r²SCAN+D3(BJ) run on O (P42/mnm) (remark: doubtful) finished: cell volume per atom = 16.7 Å³ per atom
hybrid DFT (HSE06) run on W2Ir3Ru3 (P-3m1), on the lattice of Nb2Ir3Ru3 finished: density of states N(E) averaged over approximately EF ± 0.4 eV = 0.338 states/eV per atom
rev-vdW-DF2 run on Hf2NbSe3Te3 (P3m1), +1% (0001) biaxial strain finished: density of states N(E) averaged over approximately EF ± 0.2 eV = 0.454 states/eV per atom, E_strained − E_unstrained = 1.846 meV atom⁻¹, average of the two in-plane principal stresses (tension taken as positive) = 1.158 GPa
DFT (r2SCAN) run on HfRuGa2 (Cmcm), keeping the HfCoGa2 lattice finished: density of states N(E) averaged over approximately EF ± 0.2 eV = 0.675 states/eV per atom
PET-OMAD-S (machine-learned potential) run on MoPt2 (Immm) finished: cell volume per atom = 14.9 Å³ per atom; vs experiment: volume 15.06 Å³/atom (diffraction)
DFT (PBEsol) run on VFeCoGa (F-43m) finished: density of states N(E) averaged over approximately EF ± 0.2 eV = 0.822 states/eV per atom, ⟨vF⟩ = 1.487 10⁵ m/s, spin polarisation of the electronic states near the Fermi level = 80.34 %, largest on-site spin moment = 0.549 Bohr magnetons, magnetocrystalline anisotropy per atom (positive favours an easy axis over an easy plane) = 0.000 meV atom⁻¹, uniaxial magnetocrystalline anisotropy constant Ku (positive for easy axis) = 0.000 MJ/m³
DFT (PBEsol) run on KAuSe2O8 (P-1), keeping the KAuS2O8 lattice finished: onset energy of strong light absorption (abs. coeff. 10/μm) = 2.650 eV, R at 589 nm = 16.98 %, n(589 nm) = 2.402, 589 nm extinction coefficient = 0.007, n(193 nm) = 2.074, 193 nm extinction coefficient = 0.372
DFT (r2SCAN) run on Ti5FeZn4 (P4/mmm), keeping the Zr5FeZn4 lattice (remark: doubtful) finished: net magnetization = 0.27 μ_B/atom
optB88-vdW run on Pd2Ge3 (P6_3/mmc) finished: density of states N(E) averaged over approximately EF ± 0.2 eV = 0.371 states/eV per atom
DFT (r2SCAN) run on MgMnSn (P4/nmm), alternating spin-up and spin-down (110) planes (remark: doubtful: it includes the strain energy of another functional's geometry) finished: E − EFM (FM-initialized reference) = -78.78 meV per Mn atom
DFT (PBEsol) run on AuCuFe2O4 (P-6m2), -2.4% (0001) biaxial strain (remark: doubtful: it relaxed to a cell whose proportions differ from the given one's by over 8%) finished: computed band gap = 0.00 eV
SCAN run on KLaTi2O6 (Amm2), on the lattice of KLaZr2O6 finished: harmonic mean of the directional hole effective masses = 1.447 m_0
rVV10 run on CClN (I4mm), at 4.5 GPa finished: cell volume per atom = 17.4 Å³ per atom; vs experiment: CClN (Pmmn) at ambient pressure: volume 21.63 Å³/atom (diffraction)
rVV10 run on C23H6F10O2S2 (P-1), at 2 GPa finished: unit cell dimension a = 8.245 Å, length of lattice vector b = 9.390 Å, lattice parameter c = 12.63 Å, D_calc = 2.132 g/cm3, mean NN distance = 1.322 Å, shortest F–X distance (X in the first shell) = 1.351 Å; vs experiment: C23H6F10O2S2 (P-1): a = 8.852, b = 9.699, c = 13.129 Å (293 K, X-ray diffraction, on the paper's own axes)
DFT (PBEsol) run on UFeSe3 (Cmcm) finished: cell volume per atom = 18.6 Å³ per atom
hybrid DFT (HSE06) run on GdNi4In (F-43m), keeping the UNi4In lattice (remark: doubtful) finished: density of states N(E) averaged over approximately EF ± 0.2 eV = 0.468 states/eV per atom, spin polarisation of the electronic states near the Fermi level = 8.95 %, largest on-site spin moment = 7.116 Bohr magnetons
DFT (PBEsol) run on BaSrAgP (F-43m) (remark: without LO-TO splitting) finished: ω_max(Γ) = 140 1/cm
hybrid DFT (HSE06) run on AuRhGeS4 (Imma) (remark: doubtful: it includes the strain energy of another functional's geometry) finished: ΔHf = -0.42 eV/atom
hybrid DFT (HSE06) run on RbLi2YCl6 (R-3), keeping the RbLi2BiCl6 lattice finished: computed direct gap Eg,dir = 6.908 eV
DFT (PBEsol) run on La3O (P6_322) finished: ΔHf = -1.38 eV/atom
DFT (PBEsol) run on CaPt5 (P6/mmm) finished: density of states N(E) averaged over approximately EF ± 0.2 eV = 0.583 states/eV per atom
DFT (r2SCAN) run on Au4Ag2Cd3 (C2/m), -1.6% biaxial strain in the (010) plane finished: unit cell dimension a = 9.430 Å, length of lattice vector b = 3.095 Å, lattice parameter c = 11.71 Å, D_calc = 13.36 g/cm3, mean NN distance = 2.809 Å, shortest Cd–X distance (X in the first shell) = 2.742 Å
DFT (PBEsol) run on Y6ScInN8 (C2/m), +1% biaxial strain in the (001) plane finished: cell volume per atom = 13.9 Å³ per atom
DFT (r2SCAN) run on MnOs6Ga6 (Immm), keeping the MnFe6Ga6 lattice finished: density of states N(E) averaged over approximately EF ± 0.4 eV = 0.748 states/eV per atom, spin polarisation of the electronic states near the Fermi level = -2.27 %, largest on-site spin moment = 4.133 Bohr magnetons
DFT (PBEsol) run on Ga5N2P2As (Imm2), +2% uniaxial strain along [010] finished: electron band mass = 0.07 m_0
hybrid DFT (HSE06) run on IrSbTe (P213), +2% biaxial strain in the (111) plane, other dimensions held finished: mean NN distance = 2.677 Å, shortest Ir–X distance (X in the first shell) = 2.663 Å, longest Ir–neighbour distance in the first coordination sphere = 2.718 Å
DFT (PBEsol) run on Ga2AlP3 (Cm), -1% (010) biaxial strain finished: harmonic mean of the directional hole effective masses = 0.321 m_0, E_strained − E_unstrained = 2.423 meV atom⁻¹, average of the two in-plane principal stresses (tension taken as positive) = -1.829 GPa
r²SCAN+SOC run on SrMgAg5 (I-4m2) (remark: doubtful: it includes the strain energy of another functional's geometry) finished: ΔHf = -0.20 eV/atom
DFT (r2SCAN) run on La2Ag3Al (Fmmm), shear strain of +6.75% between the [001] and [010] directions finished: computed band gap = 0.00 eV
HISS run on L10 VRh, under uniaxial strain of +2% in the [100] direction finished: computed band gap = 0.00 eV
hybrid DFT (HSE06) run on Mg6CuGa2 (P-62m) finished: density of states N(E) averaged over approximately EF ± 0.2 eV = 0.326 states/eV per atom
DFT (r2SCAN) run on MgScZn (P4/nmm) finished: D_calc = 3.763 g/cm3, mean NN distance = 2.845 Å, unit cell dimension a = 3.239 Å, lattice parameter c = 11.33 Å, ⟨d⟩ from the Sc site to its 13 NNs = 3.158 Å